Computed values

| formula | symmetry | case | method | remark | result | observed |
|---|---|---|---|---|---|---|
| D023 ZrAl3 | I4/mmm | - | DFT-r2SCAN | - | volume 17.2 Å^3/atom | volume = 17.26 Å³/atom (diffraction) |
| ordered Al₂S₁.₅Se₁.₅ | P2/m, no. 10 | - | PET-OMAD-S+D3(BJ) (machine-learned potential) | - | volume 18.7 Å^3/atom | - |
| VCrS₄ | P2/m, no. 10 | - | PBE+D3(BJ) | - | enthalpy of formation -0.84 eV/atom | - |
| IrNiSi | F-43m | - | DFT-PBE | - | softest optical mode frequency at q = 0 (negative if unstable) 181.1 1/cm | - |
| Pt6ZnAl | P4/mmm | - | MACE-MPA-0 (machine-learned potential) | - | softest optical mode frequency at q = 0 (negative if unstable) 39.84 1/cm | - |
| Mo6TlTe8 | R-3 | on the lattice of Mo6TlSe8 | DFT-r2SCAN | - | calculated VBM–CBM gap 0.00 eV | - |
| ordered W₀.₇₅Mo₀.₂₅Te₀.₂₅Se₁.₇₅ | Pm, no. 6 | +1.5% (001) biaxial strain | PBE+D3(BJ) | - | unit cell dimension a 6.069 Å; b-axis lattice constant 3.348 Å; c 12.58 Å; density 8.630 g/cm³; nearest-neighbor distance averaged over all atoms 2.566 Å; minimum first-shell distance around Se 2.508 Å | - |
| WC-type MoN | P6̄m2, no. 187 | - | DFT-PBE | - | C13 216.9 GPa; C33 726.5 GPa; C44 117.3 GPa; Drude ħω_p (rms average over x, y and z) 7.551 eV; ωp (basal plane) 7.115 eV; ħω_p,c 8.356 eV | - |
| Cd₅PbS₂Se₄ | Cm, no. 8 | - | DFT (LDA) | doubtful: it includes the strain energy of another functional's geometry | enthalpy of formation -0.51 eV/atom | - |
| CdO | - | freestanding sheet, biaxial in-plane strain ε = -2.4% | DFT (LDA) | - | highest Gamma-point phonon wavenumber of the calculated cell 544.9 1/cm | - |
| SnS₂ | Fd3̄m, no. 227 | - | DFT-PBEsol | - | unit cell dimension a 10.35 Å; density 4.376 g/cm³; nearest-neighbor distance averaged over all atoms 2.572 Å | SnS2 (P-3m1): density = 4.49 g/cm³ |
| SnAgCoMn | F4̄3m, no. 216 | +0.8% uniaxial strain parallel to [111] | DFT (LDA) | - | magnetic moment per atom 0.97 μB per atom | - |
| LiReSbBi | I4/mmm, no. 139 | - | DFT-PBEsol | - | mean density of states in a window of roughly ±0.2 eV centred on EF 0.731 states/eV per atom; near-EF spin polarization 3.74 %; maximum spin magnetic moment on a single atom 0.147 μ_B | - |
| Mo3S4Te2 | - | sheet, -0.8% uniaxial strain along a shortest lattice vector | DFT-PBEsol | doubtful | conduction band minimum below the vacuum level 3.44 eV | - |
| Ge₂Si₅ | Imma, no. 74 | - | DFT-PBE | - | calculated VBM–CBM gap 0.32 eV | - |
| TaMoRu2Co2 | Imm2 | - | DFT-PBEsol | - | mean density of states in a window of roughly ±0.2 eV centred on EF 1.498 states/eV per atom; near-EF spin polarization -1.47 % | - |
| ordered Mg₀.₂₅Zn₀.₇₅O | P3m1, no. 156 | -1.2% (112̄0) biaxial strain | DFT-PBEsol | - | perpendicular strain ε⊥ along the (112̄0) normal 1.362 % | - |
| Fe2SeTe | P-6m2 | +3% uniaxial strain along [1-100] | DFT-r2SCAN | - | mean density of states in a window of roughly ±0.2 eV centred on EF 0.796 states/eV per atom; near-EF spin polarization -44.47 %; maximum spin magnetic moment on a single atom 2.464 μ_B | - |
| WMo | Cmmm | - | DFT-PBEsol | - | softest optical mode frequency at q = 0 (negative if unstable) 143.5 1/cm | - |
| HfZrCrN₃ | P3m1, no. 156 | - | PET-OMat-S (machine-learned potential) | - | volume 10.8 Å^3/atom | - |
| ordered PbS₀.₇₅Se₀.₂₅ | Cmmm, no. 65 | biaxially strained by +3% in the (001) plane, cell otherwise fixed | DFT (LDA) | - | E_strain 19.04 meV per atom; mean biaxial stress (tension positive) 3.830 GPa | - |
| TaFeSe₄ | - | freestanding sheet, uniaxial Δa/a0 = +3.6%, with a the shortest lattice vector | DFT-PBEsol | - | mean density of states in a window of roughly ±0.2 eV centred on EF 0.303 states/eV per atom | - |
| Sn5Si7 | Cm | +2% biaxial strain in the (001) plane | GFN1-xTB (tight binding) | - | E_strain 7.205 meV per atom; mean biaxial stress (tension positive) 2.239 GPa | - |
| BaCa2Sb2 | P-3m1 | - | HSE06@PBE | - | calculated VBM–CBM gap 1.72 eV | - |
| RuPtPd4Si6 | I-42m | - | DFT (LDA) | - | calculated VBM–CBM gap 0.00 eV | - |
| ordered Ta₀.₅Nb₀.₅MoCo₄ | P3m1, no. 156 | - | DFT-PBEsol | - | mean density of states in a window of roughly ±0.4 eV centred on EF 1.477 states/eV per atom; near-EF spin polarization -3.46 %; maximum spin magnetic moment on a single atom 0.241 μ_B | - |
| Ni₂PdIrSi₄ | Pm, no. 6 | - | BLYP | - | mean density of states in a window of roughly ±0.2 eV centred on EF 0.263 states/eV per atom | - |
| Cu4SbAs | P4mm | +0.75% biaxial strain in the (001) plane | DFT-PBE | - | mean density of states in a window of roughly ±0.2 eV centred on EF 0.340 states/eV per atom; E_strain 0.307 meV per atom | - |
| SnGeS4 | - | sheet, -2% uniaxial strain in its plane, at right angles to a shortest lattice vector | DFT-PBE | - | conduction band minimum below the vacuum level 5.62 eV | - |
| GeSi6C | Pm | - | MACE-MPA-0 (machine-learned potential) | - | volume 17.9 Å^3/atom | - |
| MnCaO₃ | R3̄, no. 148 | - | DFT-PBEsol | - | density 4.190 g/cm³; nearest-neighbor distance averaged over all atoms 1.968 Å; unit cell dimension a 5.143 Å; c 14.85 Å; Ca-site bond length averaged over the 6 nearest neighbours 2.336 Å | - |
| CdI2-type MnI₂ | - | at 8 GPa | rev-vdW-DF2 | not the ground state | maximum spin magnetic moment on a single atom 4.252 μ_B | MnI2 (CdI2 type, P-3m1) at ambient pressure: ordered moment = 4.6 μB (for Mn, helimagnetic phase) |